First-principles data

Experimentally, InTe (I4/mcm) has a thermal conductivity of 1 W/(m K) (300 K). r2SCAN+rVV10 gives InTe in R3m (at 300 kelvin) a phonon thermal conductivity (κph) of 5.3 W/m-K, a lattice contribution to thermal conductivity in the isotopically pure limit of 5.4 W/m-K, a lattice thermal conductivity including grain-boundary scattering (100 nm grains) of 2.8 W/m-K, a lattice thermal diffusivity of 4.7 mm²/s, a volumetric heat capacity at constant volume of 1.13 MJ/(m³ K) and a heat-capacity-weighted anharmonic phonon linewidth as a percentage of frequency of 1.1.